PET-OMAD-S (machine-learned potential) run on ordered Ti0.5Hf0.5C [P4/mmm, no. 123] finished: average volume per atom = 11.2 Å³ per atom
optB88-vdW run on zinc-blende boron phosphide [F-43m, no. 216], +3.38% shear strain between [110] and [001] finished: calculated band gap = 1.28 eV [lab value: unstrained BP (F-43m): band gap = 2.0 eV (300 K)]
GW (G0W0 from PBE) run on cassiterite (tin dioxide), -3% biaxial strain in the (001) plane finished: calculated minimum direct band gap = 2.696 eV [lab value: SnO2 (P42/mnm): band gap = 3.6 eV (n-type)]
PBEsol run on tetragonal diplatinum silicide, -0.5% biaxial strain in the (001) plane finished: strain along the (001) plane normal = 0.590 %
LDA run on BiNaSe2 [R-3m, no. 166] finished: average volume per atom = 25.4 Å³ per atom
r2SCAN run on BaBrF [P4/nmm, no. 129], on the lattice of BaFCl finished: m_e* = 0.49 m_0
r2SCAN run on HfZrCAs [P4/mmm] finished: elastic modulus C13 = 57.86 GPa, elastic modulus C33 = 384.4 GPa, elastic modulus C44 = 81.56 GPa, Poisson's ratio (Voigt–Reuss–Hill average) = 0.230, polycrystalline longitudinal sound velocity = 5.910 km/s, aggregate shear-wave velocity V_S = 3.499 km/s
PBEsol run on O3-NaRhO2 [R-3m], -1.5% biaxial strain in the (0001) plane finished: directionally averaged hole effective mass (harmonic mean) = 3.619 m_0, E_strain = 4.884 meV per atom, avg. in-plane stress (+ = tension) = -4.688 GPa